DFT results

BaSrSn2Se4 (P2/m) / rev-vdW-DF2 / mean atomic volume: 30.6 Å³/atom
GeO2 (Pna21), -1% uniaxial strain along [100] / DFT (LDA) / mean atomic volume: 14.4 Å³/atom; vs expt.: unstrained GeO2 (P42/mnm): volume = 9.26 Å³/atom (diffraction)
TaTi2N3 (No. 38) / hybrid DFT (HSE06) / mean atomic volume: 10.0 Å³/atom
Ca3Nb2O8 (No. 12) / N12 / mean atomic volume: 14.3 Å³/atom
HfPdCuIn (No. 216) / r²SCAN+rVV10 / mean atomic volume: 16.6 Å³/atom
Ta2CoAl3 (No. 166), at 7.5 GPa / r²SCAN+rVV10 / mean atomic volume: 13.9 Å³/atom
Pt2AgAu5 (No. 139), [110] axis strained uniaxially by -2% / PET-OMAD-S (machine-learned potential) / mean atomic volume: 16.3 Å³/atom
ordered Zn2Ga0.5Al0.5 (No. 47) / r²SCAN+SOC / mean atomic volume: 15.2 Å³/atom
ordered SnSi0.5Ge0.5Se3 (No. 146) / MACE-MPA-0 (machine-learned potential) / mean atomic volume: 25.5 Å³/atom
Ta2RuN (No. 187) / DFT (LDA) / mean atomic volume: 13.1 Å³/atom
beta-magnesium silver antimonide / PET-OMat-S (machine-learned potential) / mean atomic volume: 22.5 Å³/atom; vs expt.: MgAgSb (I-4c2): volume = 22.27 Å³/atom (diffraction)
MnRu3Ga2 (No. 164) / OFR2 / mean atomic volume: 13.1 Å³/atom
ordered In0.8Ga0.2P0.2As0.8 (No. 160) / PET-OMat-S (machine-learned potential) / mean atomic volume: 27.8 Å³/atom
LaPtGe2Sn (No. 107) / DFT-PBEsol / mean atomic volume: 21.7 Å³/atom
Ti3SO5 (No. 157) / r²SCAN+D3(BJ) / mean atomic volume: 13.9 Å³/atom
ScNiGa5 (P4/mmm) / MS2 / mean atomic volume: 15.9 Å³/atom
Ba2HfO4 (No. 139) / DFT (r2SCAN) / mean atomic volume: 16.7 Å³/atom
strontium orthogermanate (No. 139) / rigid-ion Morse (force field) / mean atomic volume: 13.1 Å³/atom
Sc2NiAg (No. 123) / PET-OMat-S (machine-learned potential) / mean atomic volume: 18.1 Å³/atom
Ga3Pt2 (No. 164) / MS-B86bl / mean atomic volume: 16.3 Å³/atom; vs expt.: volume = 15.95 Å³/atom (diffraction)
Na3MoO3F3 (No. 146), biaxial ε∥ = -3%, (0001) plane / PET-OMat-S (machine-learned potential) / mean atomic volume: 13.4 Å³/atom; vs expt.: unstrained Na3MoO3F3 (R3): volume = 13.31 Å³/atom (diffraction)
ordered Zn2Ta0.5Nb0.5N3 (No. 5) / HISS / mean atomic volume: 12.3 Å³/atom
Sc2Se3 (Pnma) / r²SCAN+rVV10 / mean atomic volume: 21.0 Å³/atom
Ca2MgTeS2 (No. 15) / DFT-PBEsol / mean atomic volume: 23.7 Å³/atom
In2AlAsSb2 (P3m1), +1% biaxial strain in the (0001) plane / DFT (r2SCAN) / mean atomic volume: 31.4 Å³/atom
Cs2OsO2Br4 (No. 12) / BEEF-vdW / mean atomic volume: 35.5 Å³/atom
ordered Mg0.8Hg0.2O (No. 12) / SG4 / mean atomic volume: 10.4 Å³/atom
ZnHfO3 (R3c) / vdW-DF3-opt2 / mean atomic volume: 11.7 Å³/atom
ordered Si0.5Ge0.1Sn0.4 (No. 160), at 2 GPa / GFN1-xTB (tight binding) / mean atomic volume: 25.7 Å³/atom
CuHf2Bi3 (No. 115) / DFT (r2SCAN) / mean atomic volume: 23.5 Å³/atom
B5N2P2As (No. 119), at 5 GPa / PET-OMat-S (machine-learned potential) / mean atomic volume: 9.5 Å³/atom
Ge2W (I4/mmm) / rev-vdW-DF2 / mean atomic volume: 15.6 Å³/atom